Calculated properties

[MS2] Hf₂NSe (Pmm2, no. 25): V/N = 15.4 A^3/atom
[Stillinger-Weber (force field)] ordered Cd₀.₂₅Zn₀.₇₅S (P3m1, no. 156), +2% biaxial strain in the (0001) plane, other dimensions held: E_strain = 9.956 meV atom⁻¹, average in-plane stress (tensile positive) = 3.770 GPa
[DFT-r2SCAN] Zr₄CN₃ (Pm3̄m, no. 221), at 7.5 GPa: DOS within ~0.2 eV of EF = 0.276 states/eV per atom, shear modulus (VRH average) = 185.1 GPa, E_Hill = 457.1 GPa, stiffness matrix element C11 = 612.9 GPa, stiffness matrix element C12 = 124.7 GPa, stiffness matrix element C44 = 153.6 GPa
[DFT-PBEsol] Zn₃S₂Se (P31m, no. 157): V/N = 20.3 A^3/atom
[DFT-PBE] ordered Hf₀.₇₅Ti₀.₂₅O₂ (I4̄2m, no. 121), -1.2% uniaxial strain along [110]: theoretical E_gap = 3.31 eV
[DFT-PBE] TiNbO₄ (P4̄m2, no. 115): V/N = 10.6 A^3/atom
[DFT-PBEsol] Au3Ag2In2Sn3 (Pm), at 1.5 GPa: DOS within ~0.2 eV of EF = 0.371 states/eV per atom
[PBEsol+D3(BJ)] Cu2O (Pn-3m): V/N = 12.3 A^3/atom; vs measured: volume = 12.97 Å³/atom (diffraction)